Crystal  Space group  Case  Functional  Remark  Result  experimental value
Mn3Na4K2O6  C2/c, monoclinic  -  PBE+U  -  a 12.71 Å; cell parameter along the b axis 13.12 Å; c 6.425 Å; β angle of the conventional unit cell 118.5 deg  -
ideal β-cristobalite GeO2  -  with the lattice vectors of TiO2  PBEsol  doubtful  static relative permittivity 6  unstrained GeO2 (P42/mnm): static permittivity = 14.5 (single crystal, in the basal plane, infrared reflectance)
Zr3MoN4  Cmmm  -  PBE  -  DOS within ~0.2 eV of EF 0.306 states/eV per atom  -
Ta2O5  Cmmm, orthorhombic  -  r2SCAN  doubtful: it includes the strain energy of another functional's geometry  enthalpy of formation -3.1 eV per atom  Ta2O5 (phase not stated): formation enthalpy = -2090 kJ/mol (298 K)
Cd6S3Se2Te  P3m1, trigonal  +0.75% biaxial strain parallel to (0001)  PBE  -  perpendicular strain ε⊥ along the (0001) normal -0.656 %  -
GeSi5C5Sn  R3, rhombohedral  -  MS2  -  enthalpy of formation 0.1 eV per atom  -
BeNaSb  P63/mmc, hexagonal  -1.6% biaxial strain parallel to (0001)  PBEsol  -  E_strain 6.322 meV per atom; average in-plane stress (tensile positive) -2.681 GPa  -
MoVSr3O7  I4mm, tetragonal  -  WC  -  magnetic moment per atom 0.0 μB per atom  -